Task: estimate the SevenNet-0 (machine-learned potential) result for barium metaplumbate (space group #148).
Answer: mean atomic volume 18 Å³/atom
Experimentally, BaPbO3 (C2/m) has a volume of 15.47 Å³/atom (diffraction).

Q: What does r2SCAN meta-GGA give for ScZrN2 (space group #123) (-1.5% strain along [110], no Poisson relaxation)?
A: The mean nearest-neighbour (NN) spacing is 2.237 Å, the d_min(N–first shell) is 2.237 Å and the d_max from N to its first coordination shell is 2.271 Å.

Q: What does r2SCAN meta-GGA give for YNiCdSi2 (space group I-4m2) (on the lattice of YNiZnSi2)?
A: The min. optical phonon freq. at Γ (imag. as negative) is 122.6 1/cm.

Q: What does HSE06 hybrid DFT give for CaCuF4 (space group #14) (remark: without LO-TO splitting)?
A: The top zone-centre optical mode is 510 1/cm.

Task: estimate the HSE06 hybrid DFT result for Ge13C (space group #119) (biaxial ε_∥ = +2%, (001) plane).
Answer: mean atomic volume 22 Å³/atom

Q: What does PET-OMAD-S (machine-learned potential) give for Hf2GaZn3 (space group #166)?
A: The formation energy per atom is -0.3 eV atom⁻¹.

Q: What does r2SCAN meta-GGA give for Hg3MgSSe3 (space group Pm)?
A: The mean atomic volume is 28 Å³/atom.

Q: What does AM05 give for ordered Cd0.5Hg0.5BiAs (space group #6)?
A: The computed bandgap is 0.0 eV.

Q: What does optB88-vdW give for In4P2BiSb (space group #156)?
A: The mean atomic volume is 32 Å³/atom.

Q: What does HSE06+D3(BJ) give for Hf3PtSe8 (space group #164) ((0001) in-plane biaxial strain of +1.6%, no out-of-plane cell relaxation) (remark: without LO-TO splitting)?
A: The top zone-centre optical mode is 245 1/cm.

Q: What does DFT-LDA give for ordered MgS0.5Te0.5 (space group #156) (remark: doubtful: it includes the strain energy of another functional's geometry)?
A: The total energy with respect to the R3m structure is -7.08 meV per atom.

Q: What does HSE06 hybrid DFT give for Ti3AlC (space group Pm-3m)?
A: The mean atomic volume is 14 Å³/atom.